Computed values

r²SCAN gives NaCuSi [Pnma] a net magnetization of 0.0 Bohr magnetons per atom.
Boltzmann equation in PET-MAD, on a structure that the potential relaxed and DFT didn't gives BeN2Zr [I-42d, #122] (temperature: 300) a mean LTC at room temperature (phonon Boltzmann equation, machine-learned force field) of 5.95 W/m·K, a BTE-calculated κ_latt in the direction of easiest heat flow at room temperature (ML interatomic potential) of 6.15 W/m·K, a phonon thermal conductivity κ_ph in the direction where it is lowest, from the Boltzmann equation with an ML potential at room temperature of 5.54 W/m·K, a lattice thermal conductivity anisotropy ratio κ_max/κ_min at room temperature (BTE, machine-learned potential) of 1.11, an average lattice thermal conductivity without isotope scattering at room temperature from the Boltzmann transport equation with a machine-learned interatomic potential of 6.01 W/m·K and a MLIP-predicted mean relative line width of the phonon modes at room temperature from the Peierls-Boltzmann equation of 2.20 %.
r²SCAN gives Be2N3V [Cmc21, #36] a G-modulus of 109 GPa and a Young's modulus (Y) of 276 GPa.
HSE predicts that NaLuMg6S8 [P-3m1] has a calculated direct band gap of 4.07 eV, a density ρ of 2.76 g/cm³ and a decomposition energy (negative if stable) of 33 meV atom⁻¹.
HSE gives HgMg3S8 [R-3, #148] a calculated band gap E_g of 2.5 eV.
When MnV2O6 (C2/m) is measured, the volume is 11.39 Å³/atom (diffraction). r2SCAN+U predicts that columbite-type manganese(II) metavanadate has an atomic volume of 10 A^3/atom.
r²SCAN predicts that Cd2Hf7O16 [R-3, #148] has a density ρ of 9.42 g/cm³, a decomposition energy (negative if stable) of 48 meV atom⁻¹ and an E_coh per atom of 7.03 eV per atom.
r²SCAN gives Al2GeNi2Si [Pnma, #62] a width of the hyperbolic energy window of 0.00 eV, a chroma of 13, a L* of 64, an a* of 0.00, a b* of -13 and a minimum plasma energy over polarizations of 5.55 eV.
r²SCAN predicts that CRe2(20-21) surface [P63/mmc, #194] has a specific surface energy of 3.9 J/m².
r²SCAN predicts that Cs2GaTe4Tl [I-42m, #121] has an atomic volume of 40 A^3/atom.
In the lab, BeS (F-43m) shows a band gap of 5.5 eV. r²SCAN predicts that beryllium sulphide [P63mc, #186] has a calculated band gap E_g of 4.1 eV.
HSE predicts that As3In3Mg3SSe2 [Pmm2, #25] has an atomic volume of 27 A^3/atom.
r2SCAN+U, with HSE06's ε∞ predicts that Bi2FeGaO6 [Pc] has a maximum piezoelectric voltage constant g_33 of 134.1 mV m/N, a maximum electromechanical coupling coefficient k_t² of 39.2 %, a maximum thickness-shear mode (TSM) coupling k² of 66.4 % and a maximum piezoelectric energy-harvesting FOM (e31,f)²/(ε_0ε_r) of 72.3 GPa.
r2SCAN0 gives K2Hf3O6(O2) [P21/m] a formation energy per atom of -3.0 eV per atom.
r²SCAN gives ullmannite-type IrSbSe an atomic volume of 20 A^3/atom.
r2SCAN, for the best-conducting or the mean polarisation predicts that RaN4 [Pnma] has a lowest plasmon resonance energy (max-conductivity or avg. polarization) of 3.14 eV.
r²SCAN gives MnO3V [Cc, #9] a net magnetization of 0.0 Bohr magnetons per atom.
r2SCAN+rVV10 gives Sb3O3(BO3) [P21] an atomic volume of 16 A^3/atom.
r²SCAN predicts that PtPHS [Pc] has a formation energy per atom of -0.5 eV per atom.
Experimentally, Si3N4 (β, P63/m) has a thermal conductivity of 180 W/(m K) (single crystal, along c, single grain within a sintered ceramic, thermoreflectance microscopy). r²SCAN predicts that trisilicon tetranitride [P63/m, #176] (temperature: 300) has a phonon thermal conductivity along the c axis at room temperature from r2SCAN Boltzmann transport calculations of 263.98 W/m·K.
r²SCAN gives Li2PtAl3O6 [R-3m] an atomic volume of 9 A^3/atom.
In experiments on CdAl2S4 (I-4), the band gap is 4.2 eV (tetragonal, approximate). G0W0 with spin-orbit coupling gives defect chalcopyrite cadmium aluminum sulfide a calculated band gap E_g of 4.7 eV.
evGW0 from r2SCAN gives rock-salt MgS [Fm-3m] a minimum direct band gap (evGW0) of 5.88 eV.
r²SCAN predicts that VO(PO4) [C2] has a net magnetization of 0.0 Bohr magnetons per atom.
r2SCAN+rVV10 gives niobium(IV) fluoride [I4/mmm, #139] a phonon mean-free-path at a normalised accumulated thermal conductivity of 0.5 at room temperature (Peierls–Boltzmann equation, r²SCAN) of 4.4 nm and a four-phonon (4ph) share of scattering among the phonons responsible for heat transport at room temperature from the Peierls–Boltzmann equation in r2SCAN of 31.0 %.
r²SCAN predicts that Hf2N3Nb3O9Ti(201) surface [P21, #4] has a specific surface energy of 1.4 J/m².
r2SCAN+rVV10 gives Bi7Cl32Li7PbZn [P-4, #81] a net magnetization of 0.0 Bohr magnetons per atom.
r²SCAN predicts that Ga2MoSnTa8(112) surface [P42/mmc, #131] has a WF of 4.0 eV.
Boltzmann equation in the hybrid HSE06 predicts that MnS2Zn [P-4m2, #115] (temperature: 300) has a mean relative phonon linewidth at room temperature (BTE, HSE06) of 1.81 % and a ratio of coherences' conductivity κ_C to total lattice thermal conductivity at room temperature (Boltzmann equation, HSE06) of 0.35 %.
an independent-particle absorption spectrum (r2SCAN, shifted to HSE06's gap) gives YZr3Pt4Sn3Sb [P-43m] a calculated absorption onset relative to the band gap of 0.45 eV, a refractive-index anisotropy at 589 nm of 0.000 and a refractive index at a wavelength of 589 nm of 5.26.
r²SCAN gives the (0001) surface of KGa5SnP6 [P3m1] (remark: may be polar) a specific surface energy of 0.6 J/m².
HSE predicts that CH3NH3Na2InSi(BF4)2F6 [R3m] has a calculated band gap E_g of 6.1 eV.